Simulation summary

formula	symmetry	functional	result	observed
MgCuAg14	Amm2	r²SCAN	Cu 3d orbital occupancy per atom 9.9; centre of gravity of the occupied Cu 3d states with respect to the Fermi energy -2.49 eV; Ag 4d orbital occupancy per atom 9.9; centre of gravity of the occupied Ag 4d states with respect to the Fermi energy -4.87 eV	-
ZnInAlTe2Se2	P1	r²SCAN+rVV10	splitting of the top two valence bands 0.19 eV	-
Ag2AuSn4	C2/m, no. 12	r²SCAN	density of states at the Fermi level with spin-orbit coupling 0.36 per eV per atom	-
Ba3Cu2F2O4	I4/mmm, no. 139	r²SCAN	mh* (ab plane) 0.34 m₀	-
TbIrSi	Pnma	r²SCAN	volume 18.0 A^3/atom	volume = 17.88 Å³/atom (diffraction)
HfIrMoTa	F-43m, no. 216	r²SCAN	reflectivity at 450 nm 62 %; reflectivity at 550 nm 52 %; reflectivity at 633 nm 56 %; reflectivity at 650 nm 57 %	-
AgSnIrS3	Cmcm	r²SCAN	worst-axis ρ0λ 658 ×10⁻¹⁶ Ω m²	-
C14H20BN	P2_1/m, no. 11	r²SCAN+rVV10	average atomic basin volume of carbon from Bader analysis 9.2 Å^3; average atomic basin volume of hydrogen from Bader analysis 6.8 Å^3; average atomic basin volume of boron from Bader analysis 2.2 Å^3; average atomic basin volume of nitrogen from Bader analysis 11.7 Å^3	-
F6HgNiZn	P-31c, no. 163	r²SCAN+U	electron density-of-states effective mass 0.48 m₀; Nc at room temperature 8.4e+18 cm⁻³; energy of the next same-spin conduction band above the lowest conduction band 1.31 eV; hole eff. mass 7.4 m₀; hole DOS mass mdh 8.4 m₀; valence-band effective DOS at room temperature 6.1e+20 cm⁻³	-
Y3RhPt2ZnSn2	Amm2	r²SCAN	wavelength of the reflectance dip 740 nm; reflectivity at the dip 43 %	-
CoSiV	F-43m, no. 216	r²SCAN	electron band mass 0.44 m₀	-
F18P2SrXe3	C2/m, no. 12	r²SCAN+rVV10	average net Bader charge per Sr atom 1.77 e; average net Bader charge per P atom 3.99 e; average net Bader charge per Xe atom 1.30 e; average net Bader charge per F atom -0.76 e	-
CuHgSBr	Pbam	r²SCAN	Cu 3d orbital occupancy per atom 9.8; occupied Cu 3d band center relative to the valence band maximum -1.58 eV; Hg 5d orbital occupancy per atom 9.9; occupied Hg 5d band center relative to the valence band maximum -7.33 eV; S 3p orbital occupancy per atom 4.8; occupied S 3p band center relative to the valence band maximum -4.31 eV	-
BaAu2(SO4)4	C2/m	r²SCAN	m*h,b 3.0 m₀	-
CsCe2S6	Amm2	HSE06	computed minimum direct energy gap 0.82 eV	-
AuIr2Mg6	P-3m1, no. 164	r²SCAN	unscreened intraband plasma energy 4.78 eV; minimum unscreened plasma energy over polarizations 4.35 eV; lowest plasmon frequency 13.29 eV; LSPR quality factor −ε′/ε″ (λ = 633 nm) 0.28; solar absorptance at zero transmittance 37 %; visible light transmission (VLT) through a 10 nm film 28 %	-